First-principles data

In the lab, undoped NaInO2 (R-3m) shows a band gap of 3.9 eV (powder). When Pb substituting for Na in NaInO2 (space group R-3m) (25% Pb) is calculated with PBE+D3, the calculated widest DOS gap near the Fermi level EF is 1.437 eV and the calculated energy gap between occupied and unoccupied states is 0.000 eV.

We ran PBE on the (10-10) surface of hexagonal W₂MoN₃ (space group P-62m) (film thickness 12.9 Å) and found that its workfunction is 4.56 eV.

We ran PBE0@PBE on the (110) surface of tetragonal silicon disulfide (film thickness 13.3 Å) and found that its CBM depth below vacuum is 3.63 eV.

When a neutral vacant Cd site (site 4 of 4) in monoclinic MgCd₄ZnSe₆ (space group Cm) (36 atoms/cell) is calculated with HSEsol (remark: doubtful), the total spin magnetic moment of the cell is 2 μ_B.

We ran PBEsol on Al5PAs4 (space group R3m) and found that its me* is 0.31 m₀.

When the (001) surface of α-manganese sulfide (film thickness 5.1 Å) is calculated with PBE (remark: not the ground state), the workfunction is 4.31 eV.

We ran PBEsol on cubic ZnCdIn₄O₈ (space group F-43m) and found that its shear modulus (VRH average) is 50.54 GPa, its Hill-averaged Young's modulus is 135.8 GPa, its maximum zone-centre phonon frequency ω_max of the modelled cell is 615.1 cm-1, its ΔE_mix vs. Fd-3m CdIn₂O₄ and Fd-3m ZnIn₂O₄ is 10.52 meV per atom, its ν_VRH is 0.343 and its speed of sound (longitudinal, polycrystalline) is 5.584 km s⁻¹.

When a Ge dopant on an Al site in rhombohedral AlGaMgO₄ (space group R3m) (on 1 of 4 sublattice sites) is calculated with HSE06, the calculated widest DOS gap near the Fermi level EF is 2.093 eV and the calculated energy gap between occupied and unoccupied states is 0.000 eV.

We ran vdW-DF-cx on orthorhombic Ba₃SrBi₂ (space group Immm) and found that its DOS near EF (about ±0.2 eV) is 0.478 states/eV per atom.

We ran PBE on the (101) surface of tetragonal MoNi (space group P4/mmm) (film thickness 6.4 Å) (remark: doubtful: it includes the strain energy of another functional's geometry) and found that its surface energy is 2.28 J/m^2.

We ran PBEsol on orthorhombic NaLi₃Cu₄O₄ (space group Imm2) and found that its volumetric mass density is 4.065 g/cc, its nearest-neighbor distance averaged over all atoms is 1.889 Å, its lattice constant a is 4.241 Å, its cell length b is 8.457 Å, its lattice constant c is 8.246 Å and its average distance from Li to its 4 nearest neighbors is 2.078 Å.

When a two-dimensional crystal of trigonal In₂SeS (space group P-3m1) (1-layer-thick film) is calculated with r2SCAN+D4, the cleavage energy Ecl is 0.21 J/m^2.

When a neutral vacant N site in orthorhombic Ge₂N₂O (space group Cmc2₁) (30 atoms/cell) is calculated with HSE06@PBE, the calculated widest DOS gap near the Fermi level EF is 1.696 eV, the calculated energy gap between occupied and unoccupied states is 0.891 eV, the total spin magnetic moment of the cell is 1 μ_B and the maximum local spin moment is 0.108 μ_B.

When the (10-10) surface of trigonal Ti₄Al₂CN (space group P-3m1) (film thickness 13.0 Å) is calculated with PBE, the DOS near EF (about ±0.2 eV) is 0.641 states/eV per atom.

We ran r2SCAN on a Si dopant on an Al site (next to 6 Al, 2 Cu and 4 Ni) in monoclinic NiCuAl₂ (space group P2/m) (on 1 of 16 sublattice sites) and found that its DOS near EF (about ±0.4 eV) is 0.346 states/eV per atom.

When a neutral vacant Tl site in tetragonal Cr₂Tl (space group I4/mmm) (supercell of 27 atoms, under thallium-rich conditions) is calculated with AM05 (remark: doubtful: it includes the strain energy of another functional's geometry), the formation enthalpy is 0.79 eV.

We ran PBE on tetragonal CrFeNiCu (space group P4mm) and found that its magnetic moment is 0.58 μ_B/atom.

When the (010) surface of MnNiP (space group Pnma) (5.2 Å film) is calculated with PET-OMat-S (machine-learned potential), the surface energy is 1.69 J/m^2.

When a two-dimensional crystal of tetragonal Fe₂AsI (space group P4mm) (1-layer-thick film) is calculated with PBE+rVV10L (remark: doubtful), the workfunction is 5.22 eV.

We ran r2SCAN on the (111) surface of cubic SrBi₃ (space group Pm-3m) (film thickness 14.4 Å) and found that its workfunction is 3.62 eV.

When WS2 (R3m) is measured, the electron affinity is 3.62 eV (film, 1 layer, inverse photoemission with UPS). When a two-dimensional crystal of hexagonal tungsten disulfide (space group P6₃/mmc) (1-layer-thick film) is calculated with r2SCAN+rVV10, the CBM depth below vacuum is 3.95 eV.

When trigonal Ni₂GaAl₂ (space group P3m1) is calculated with PBEsol, the DOS near EF (about ±0.2 eV) is 0.269 states/eV per atom, the shear modulus (VRH average) is 89.92 GPa, the Hill-averaged Young's modulus is 223.2 GPa, the single-crystal elastic constant C11 is 258.4 GPa, the single-crystal elastic constant C12 is 93.46 GPa and the single-crystal elastic constant C13 is 68.44 GPa.

When a two-dimensional crystal of monoclinic MgH₄ZnO₄ (space group P2/m) (2 layers thick) is calculated with PBE+D3, the CBM depth below vacuum is 1.27 eV.

As measured, bulk GaSe (P-6m2) has a smallest direct gap of 2.13 eV (10 K, quoted from Cingolani 1988). When a two-dimensional crystal of epsilon-gallium selenide (1-layer-thick film) is calculated with PBE+D3(BJ), the calculated direct band gap is 2.159 eV.

When an As dopant on a Te site in tetragonal KLiTe (space group P4/nmm) (-1% biaxial strain in the (001) plane, 1/8 doping) is calculated with PBEsol, the total spin magnetic moment of the cell is 1 μ_B and the maximum local spin moment is 0.536 μ_B.

We ran HSE06@PBE on the (001) surface of monoclinic GaAlS₃ (space group C2/m) (film thickness 13.8 Å) and found that its IP is 7.18 eV.

When a neutral vacant Se site (site 3 of 3) in orthorhombic WMoSSe₃ (space group Pmn2₁) (24 atoms/cell) is calculated with rVV10, the calculated widest DOS gap near the Fermi level EF is 0.306 eV and the calculated energy gap between occupied and unoccupied states is 0.306 eV.

We ran MACE-MPA-0 (machine-learned potential) on a neutral Zr vacancy (site 2 of 2) in HfZr2TiSi8 (space group Cm) (36-atom cell, from the pure elements) and found that its formation enthalpy is 3.76 eV.

We ran r2SCAN on the (10-11) surface of trigonal gadolinium oxyselenide (space group P-3m1) (film thickness 12.0 Å) and found that its magnetic moment is 2.80 μ_B/atom.

When trigonal Sn₂Ge₂S₇Se (space group P3m1) is calculated with HSE06 (remark: doubtful: it includes the strain energy of another functional's geometry), the ΔE_mix vs. P3m1 Sn₄S₇Se and P3m1 Ge₄S₇Se is 35.82 meV per atom.

We ran PBEsol on a neutral Ru vacancy (next to 4 Pt and 8 Ru) in Ru2Pt (space group R32) (24-atom cell) and found that its DOS near EF (about ±0.4 eV) is 1.117 states/eV per atom.

When Br substituting for Se in PbGe3SeSTe2 (space group Pm) (1 in 4) is calculated with PBE, the lattice constant a is 6.151 Å, the cell length b is 4.178 Å, the lattice constant c is 8.631 Å, the average nearest-neighbor distance at the 6-coordinate dopant site is 3.147 Å and the per-atom volume change ΔV/V0 is 0.974 %.